1. orthorhombic ordered Mo0.75W0.25S2 [Imm2], -2% biaxial strain in the (010) plane: GFN1-xTB (tight binding) (remark: doubtful: it relaxed to a cell whose proportions differ from the given one's by over 8%) calculated smallest valence-to-conduction band gap at the same k-point 1.504 eV
2. ScNbO4 [P-4m2], at 8 GPa: GLLB-SC calculated smallest valence-to-conduction band gap at the same k-point 4.277 eV [lab value: ScNbO4 (monoclinic wolframite-type, P2/c) at ambient pressure: band gap 4.8 eV (powder, UV-vis diffuse reflectance)]
3. monoclinic ordered Ga0.625Al0.375N [Cm], -1.5% uniaxial strain along [001]: GLLB-SC calculated smallest valence-to-conduction band gap at the same k-point 4.333 eV
4. orthorhombic ordered Hf0.75Zr0.25O2 [Amm2], +3% uniaxial strain along [001], other dimensions held: HSE06@PBE calculated smallest valence-to-conduction band gap at the same k-point 6.513 eV
5. monoclinic Mg2CdIn2SiO8 [Cm], +1.6% biaxial strain in the (001) plane: DFT-LDA calculated smallest valence-to-conduction band gap at the same k-point 1.411 eV
6. rhombohedral PbSi4C5 [R3m]: mBJ calculated smallest valence-to-conduction band gap at the same k-point 1.185 eV
7. orthorhombic GaAl2N3 [Cmc2_1], -2.4% biaxial strain in the (001) plane, other dimensions held: HSE06@PBE calculated smallest valence-to-conduction band gap at the same k-point 5.047 eV [lab value: GaAl2N3 (alloy, P63mc): band gap 4.87 eV (film, optical transmittance and reflectance)]
8. trigonal B2NP [P3m1], +1% biaxial strain in the (11-20) plane: GW (G0W0 from PBE) calculated smallest valence-to-conduction band gap at the same k-point 1.727 eV
9. ZrSiO4 [Cmmm], on the lattice of ZrGeO4: GW (G0W0 from PBE) calculated smallest valence-to-conduction band gap at the same k-point 2.924 eV
10. tetragonal ordered Zr0.5Ti0.5O2 [P-4m2]: PBEsol0 calculated smallest valence-to-conduction band gap at the same k-point 4.728 eV [lab value: Zr0.5Ti0.5O2 (alloy, Pbcn): band gap 3.65 eV (diffuse reflectance at room temperature)]
11. tetragonal Ba2ZrPbO6 [I4/m], +1.6% biaxial strain in the (001) plane: HSE06@PBE calculated smallest valence-to-conduction band gap at the same k-point 3.763 eV
12. rhombohedral MgB2ZrO6 [R-3]: DFT (PBE) calculated smallest valence-to-conduction band gap at the same k-point 4.431 eV
13. CuAu-I ordered In0.5Ga0.5As [P-4m2]: PBEsol+D3(BJ) (remark: doubtful: the gap is so narrow that the bands may be crossed or inverted) calculated smallest valence-to-conduction band gap at the same k-point 0.019 eV [lab value: In0.5Ga0.5As (alloy, F-43m): band gap 0.72 eV (polycrystal, 300 K, direct, n = 5e16 to 2.5e18 cm-3, photoconductivity)]
14. LiSbTe2 [R-3m], -1% biaxial strain in the (0001) plane: DFT (PBE) calculated smallest valence-to-conduction band gap at the same k-point 0.841 eV
15. Hg2ZnTe3 [C2]: DFT (PBEsol) calculated smallest valence-to-conduction band gap at the same k-point 0.691 eV
16. rhombohedral Cs4BiTaCl12 [R-3m]: PBE0@PBE calculated smallest valence-to-conduction band gap at the same k-point 3.090 eV